ZnGaAlS4 (I-4, no. 82) / the study of doping limits (r2SCAN+rVV10, against HSE06's band edges) / CBM energy minus n-type Fermi-level pinning energy 1.20 eV / p-type doping limit relative to the valence band maximum 1.20 eV
Bi2Al4O9 (Pbam) / r2SCAN / electron polaron level depth (E_CBM − ε_pol) 1.19 eV / self-trapping energy E_ST for electrons 0.15 eV / electron self-trapping energy at a metal or metalloid site 0.15 eV
mazorite (barium orthophosphate), (0001) surface / r2SCAN / depth of the conduction band minimum below the vacuum level in semilocal DFT -1.46 eV / semilocal ionisation potential IP = E_vac − E_V 4.48 eV
NaGaP (C2/m, no. 12) / r2SCAN+rVV10 / E_f -0.49 eV atom⁻¹
Na2PtS2 (Cmc21) / HSE06 / computed min. direct gap 2.78 eV / computed SOC-corrected band gap 2.25 eV
CuHg2AlS4 (I-4, no. 82) / DD-r2SCANH with spin-orbit coupling / computed bandgap 1.30 eV
ordered In0.9375Al0.0625Sb (Cm, no. 8) / r2SCAN+rVV10 / volume 34.3 Å^3/atom
YP5 (P21/m) / r2SCAN / magnetic moment 0.00 μB/atom
SrNi2Si2N (1 1 2) (I4/mmm, no. 139), nonmagnetic calculation / r2SCAN / specific surface energy 1.36 J/m²
HgZn2S3 (Cc, no. 9) / HSE06 / N_v*K* for holes (HSE06) 1.8 / minimum effective mass of holes over all directions at the HSE06 level 0.56 mₑ / HSE06 hole effective mass along the heaviest direction 1.29 mₑ / smallest HSE06-calculated vertical energy distance from the hole band to the next band near the VB edge 0.02 eV / assured hole complexity factor calculated with the HSE06 hybrid functional 1.8 / assured hole DOS mass m_dh calculated with the HSE06 hybrid functional 1.25 mₑ
Cs3Ca2F7 (I4/mmm, no. 139) / DD-r2SCANH with spin-orbit coupling / smallest vertical gap relative to the band gap E_g, both from DD-r2SCANH 0.07 eV
Bi23Ge2AsO40 (P1, no. 1) / r2SCANh / computed bandgap 3.60 eV
reidite (zirconium orthosilicate) (I41/a, no. 88) / r2SCAN / electron polaron level depth (E_CBM − ε_pol) 1.58 eV / self-trapping energy E_ST for electrons 0.70 eV / depth of the self-trapped electron level on Zr 1.58 eV
Y6IrO12 (R-3, no. 148) / r2SCAN / modulus of elasticity in shear 72 GPa / elastic modulus (E) 186 GPa
magnesium tetraboride (Pnma, no. 62) / r2SCAN / E_f -0.17 eV atom⁻¹; vs experimental value: formation enthalpy = -71.93 kJ/mol, or -0.1491 eV/atom (calorimetry)
Ba3Ir2Zn7 (I4/mmm) / r2SCAN / ρ_calc 6.59 g/cm³ / signed distance to the hull of all other phases (positive above) 47 meV/atom / crystal binding energy relative to isolated atoms 2.87 eV atom⁻¹ / density of states at the Fermi energy 0.34 per eV per atom
Nd4MgIr (F-43m, no. 216), neutral V_Nd center, Nd-rich limit / r2SCAN / formation energy E_f 1.91 eV
Co3Ga (P63/mmc), (11-20) surface / r2SCAN / specific surface energy 1.71 J/m²
WRu3Si2 (P21/m, no. 11) / r2SCAN / modulus of elasticity in shear 104 GPa / elastic modulus (E) 276 GPa
La4O4Se3 (Amm2, no. 38) / HSE06 / volume 21.1 Å^3/atom; vs experimental value: volume = 21.19 Å³/atom (diffraction)
Ni2FeO4 (Fd-3m, no. 227) / r2SCAN, for its lowest face / specific surface energy 1.32 J/m² / WF 5.31 eV
Y3Pt5 (P-62m, no. 189) / r2SCAN / incompressibility 138 GPa
Cu8Al (I4/mmm, no. 139) / r2SCAN / volume 11.7 Å^3/atom
barium manganese arsenide (I4/mmm, no. 139) / r2SCAN / magnetic moment 0.00 μB/atom
ScMg2Ag (F-43m, no. 216) / r2SCAN / computed bandgap 0.00 eV
PrSnH (Cmcm, no. 63) / HSE06 (remark: 4f levels left out) / computed bandgap 0.00 eV
silver sulphide (0 1 0) (Cmcm, no. 63) / the study of adsorption in HSE06 (starting from r2SCAN's structures) / E_ads of CO (HSE06) -0.11 eV
MoBr2Cl (Pmmn, no. 59) / r2SCAN+U+rVV10 / computed bandgap 3.18 eV
KNd(SO4)2 (C2/m, no. 12) / HSE06 (remark: 4f levels left out) / computed bandgap 7.29 eV
Y6Ag5Tl (0 2 1) (Cmmm, no. 65) / r2SCAN / specific surface energy 1.14 J/m²
Ca23BiGe4O32 (Amm2, no. 38) / HSE06 / volume 14.0 Å^3/atom
Sc3WO7 (C2, no. 5), nonmagnetic calculation / r2SCAN / computed min. direct gap 0.90 eV